Simulation summary

## monoclinic Mg₃La₃Cu₃As₂P₄ (Cm)
DFT-HSE06 results
V/N: 21.3 Å^3/atom

## hexagonal Ta₄GaGeC₂ (P6̄m2)
DFT-r2SCAN results
V/N: 14.2 Å^3/atom

## trigonal AuCu₅Sn₆ (P3̄1m)
DFT-r2SCAN results
V/N: 19.4 Å^3/atom

## tetragonal TiNbPdZn (P4mm)
DFT-PBEsol results
V/N: 15.4 Å^3/atom

## monoclinic Zn₂Si₂As₃P (C2)
PET-OMAD-S (machine-learned potential) results
V/N: 20.7 Å^3/atom

## normal spinel MnGa₂O₄
DFT-HSE06 results
remark: not the ground state
V/N: 10.8 Å^3/atom

## rhombohedral Sc₄PdCu₂Ga (R3̄m)
r2SCAN+rVV10 results
V/N: 17.5 Å^3/atom

## chalcopyrite CuFeS₂
PET-OMat-S (machine-learned potential) results
remark: not the ground state
V/N: 17.5 Å^3/atom
measured: volume 18.22 Å³/atom (diffraction)

## rhombohedral Ni₆Zn₈Ga (R3̄)
PET-OMat-S (machine-learned potential) results
V/N: 14.0 Å^3/atom

## tetragonal Ti₈Ta (I4/mmm)
MACE-MPA-0 (machine-learned potential) results
remark: doubtful: it relaxed to a cell whose proportions differ from the given one's by over 8%
V/N: 17.3 Å^3/atom

## hexagonal Ag₃Al (P6̄m2)
r2SCAN+SOC results
V/N: 16.7 Å^3/atom

## monoclinic NaLi₃PtO₄ (Cm)
r2SCAN+rVV10 results
V/N: 11.2 Å^3/atom

## Ir8Si3Ge (Pm)
DFT-r2SCAN results
V/N: 13.7 Å^3/atom

## orthorhombic BaTeSeS (Pmm2)
DFT-r2SCAN results
V/N: 30.2 Å^3/atom

## triclinic BaSr₃Sn₂Te₆ (P1)
PET-MAD-S 1.6 (machine-learned potential) results
V/N: 37.2 Å^3/atom

## Ba6MoW3O18 (R3)
DFT-HSE06 results
V/N: 15.0 Å^3/atom

## trigonal Pd₂NiSb₆ (P3̄1m)
MACE-MPA-0 (machine-learned potential) results
V/N: 24.0 Å^3/atom

## HfZr5N6 (P-62m)
DFT-PBEsol results
V/N: 12.8 Å^3/atom

## tetragonal NiAsO₄ (I4₁md)
DFT-r2SCAN results
V/N: 9.2 Å^3/atom

## Ag2InGaS4 (C2/m)
PET-OMAD-S (machine-learned potential) results
V/N: 21.7 Å^3/atom

## monoclinic V₂Se₃ (C2/m)
r2SCAN+D3(BJ) results
V/N: 19.4 Å^3/atom

## cubic HfTaMn₂ (Fm3̄m)
DFT-PBEsol results
V/N: 14.4 Å^3/atom

## orthorhombic Pb₂Sn₂SeS₃ (Cmmm)
DFT-PBEsol results
V/N: 25.4 Å^3/atom

## tetragonal Ir₄Ni (I4/m)
PET-OMat-S (machine-learned potential) results
V/N: 13.9 Å^3/atom